{"compound": "Sb (antimony)", "system": "film with its surfaces parallel to the (0001) planes, ca. 15 Å thick, outermost antimony exchanged for bismuth", "method": "DFT-PBEsol", "mean nearest-neighbour (NN) spacing [angstrom]": 2.945, "thickness t measured between outermost atomic centres [angstrom]": 12.80, "nearest-neighbour separation between a substitutional atom and the host film [angstrom]": 2.970}
{"compound": "N3 Nb5 V1", "space_group": "Cm", "system": "(010) face, t_film = 4.6 Å", "method": "DFT-PBE", "density of states within about 0.2 eV of the Fermi energy [states/eV per atom]": 0.792}
{"compound": "AlCu", "space_group": "C2/m", "system": "(100) surface, 8.6 Å film", "method": "DFT (LDA)", "density of states within about 0.2 eV of the Fermi energy [states/eV per atom]": 0.301}
{"compound": "Fe6 Ge4 Li1", "space_group": "R3̄m", "system": "(0001) face, t_film = 6.4 Å", "method": "SevenNet-l3i5 (machine-learned potential)", "surface energy per unit area [J/m^2]": 1.44}
{"compound": "TaSi2", "space_group": "Fddd", "system": "Zr substituting for Ta, 6.25% Zr", "method": "DFT-PBE", "cell length a [angstrom]": 4.819, "b [angstrom]": 8.532, "unit cell dimension c [angstrom]": 8.682, "average distance from the dopant site to its 14 nearest neighbors [angstrom]": 2.906, "relative change in volume per atom [%]": 0.639}
{"compound": "Mg2HgZnO4", "space_group": "Amm2", "system": "(010) surface, 4.0 Å film", "method": "DFT-PBE", "remark": "doubtful: the cells may differ in a second way, such as a distortion that only some of them made, so their differences needn't come from the stated change", "surface energy per unit area [J/m^2]": 2.68}
{"compound": "4H-Ag", "space_group": "P63/mmc", "system": "(0001) surface, 16.5 Å film", "method": "PW91", "remark": "doubtful: it includes the strain energy of another functional's geometry", "surface energy per unit area [J/m^2]": 0.68, "expt.": "Ag (phase not stated): mean surface energy 1.12 J/m² (at melting point)"}
{"compound": "Mg3CdZn2O6", "space_group": "P3m1", "method": "PBE+D3(BJ)", "remark": "doubtful: it includes the strain energy of another functional's geometry", "ΔE_mix vs. P3̄m1 Mg₂ZnO₃ and P3̄m1 Cd₂ZnO₃ [meV atom⁻¹]": 19.11}
{"compound": "fcc Y", "space_group": "Fm-3m", "method": "DFT-PBEsol", "remark": "doubtful", "modulus of rigidity (Hill average) [GPa]": 24.73, "Poisson's ratio νH in the Hill approximation": 0.252, "isotropic aggregate VP [km/s]": 3.944, "shear sound speed (polycrystalline) [km/s]": 2.272, "elastic-constant Debye temperature TD [K]": 239.6, "expt.": "Y (P63/mmc): shear modulus 25.6 GPa (CRC handbook value), Poisson's ratio 0.243 (polycrystal, 295 K), transverse speed of sound 2.52 km/s, Debye temperature 248 K (calorimetric); Y (α, P63/mmc): longitudinal speed of sound 4280 m/s"}
{"compound": "Ga1 In3 S1 Se3", "space_group": "P3m1", "method": "DFT-HSE06", "calculated maximum bandgap in the neighbourhood of the Fermi energy [eV]": 1.315, "calculated E_LUMO − E_HOMO [eV]": 1.315}
{"compound": "Ga5P2As3", "space_group": "Imm2", "system": "(100) surface, 3.9 Å film", "method": "HSE06@PBE", "IP [eV]": 5.80}
{"compound": "PbSe (lead selenide)", "system": "2D slab", "method": "DFT-PBE", "CBM depth below vacuum [eV]": 3.22}
{"compound": "Al3 As2 Sb1", "space_group": "P3m1", "system": "point defect V_Al× (next to 4 As), pure-element reservoirs, 24-atom supercell", "method": "PBE+D3(BJ)", "remark": "doubtful: it includes the strain energy of another functional's geometry", "E_f [eV]": 3.41}
{"compound": "Cu2 O3 Sr1", "space_group": "Cmmm", "system": "point defect Liᵢ×, pure-element reservoirs, 36-atom supercell", "method": "DFT-r2SCAN", "E_f [eV]": -1.31}
{"compound": "Cu1 Ta1", "space_group": "R3̄m", "system": "(112̄0) face, t_film = 5.6 Å", "method": "ADP (force field)", "surface energy per unit area [J/m^2]": 2.23}
{"compound": "Al2 Mn1 Ni1", "space_group": "P4/mmm", "system": "(110) face, t_film = 5.9 Å", "method": "DFT (LDA)", "density of states within about 0.2 eV of the Fermi energy [states/eV per atom]": 0.839, "spin polarisation near the Fermi level [%]": -20.25, "largest local magnetic moment (spin contribution) [μB]": 2.786}